{"formula": "tetragonal SiS2", "sg": "I-42d", "case": "+1.6% biaxial strain in the (001) plane", "xc": "DFT-r2SCAN", "remark": "without LO-TO splitting", "maximum zone-center phonon frequency (no LO-TO splitting) [cm⁻¹]": 545, "experimental value": "unstrained SiS2 (bulk chain structure of edge-sharing tetrahedra, Ibam): highest zone-centre phonon 630 cm⁻¹ (Raman)"}
{"formula": "AgCdGeNaSe₄", "sg": "No. 82", "case": "uniaxial strain ε = +1% along [100]", "xc": "DFT-HSE06", "remark": "without LO-TO splitting", "maximum zone-center phonon frequency (no LO-TO splitting) [cm⁻¹]": 280}
{"formula": "AlGaNP", "sg": "P1", "case": "+2.25% uniaxial strain along [100], other dimensions held", "xc": "PET-MAD-S 1.6 (machine-learned potential)", "remark": "without LO-TO splitting", "maximum zone-center phonon frequency (no LO-TO splitting) [cm⁻¹]": 671}
{"formula": "Na₂SSnTe₂", "sg": "No. 156", "xc": "PET-OMAD-S (machine-learned potential)", "remark": "without LO-TO splitting", "maximum zone-center phonon frequency (no LO-TO splitting) [cm⁻¹]": 242}
{"formula": "SnO₂ (tin(IV) oxide)", "sg": "No. 4", "xc": "DFT-r2SCAN", "remark": "without LO-TO splitting", "maximum zone-center phonon frequency (no LO-TO splitting) [cm⁻¹]": 933, "experimental value": "SnO2 (rutile, P42/mnm): highest zone-centre phonon 782 cm⁻¹ (single crystal, B2g)"}
{"formula": "GeNbNi", "sg": "No. 186", "xc": "DFT-PBEsol", "remark": "without LO-TO splitting", "maximum zone-center phonon frequency (no LO-TO splitting) [cm⁻¹]": 275}
{"formula": "AsGaInN", "sg": "No. 160", "case": "(0001)-plane biaxial strain: -3%", "xc": "DFT-r2SCAN", "remark": "without LO-TO splitting", "maximum zone-center phonon frequency (no LO-TO splitting) [cm⁻¹]": 573}
{"formula": "In2Al2P3As", "sg": "R3m", "xc": "DFT-r2SCAN", "remark": "without LO-TO splitting", "maximum zone-center phonon frequency (no LO-TO splitting) [cm⁻¹]": 440}